Ba3AlF9 (Pnma): calculated and measured properties

### Volume
| source | value | notes |
|---|---|---|
| r²SCAN | 15.93 Å³/atom | calculated |
| expt. | 16.03 Å³/atom | diffraction |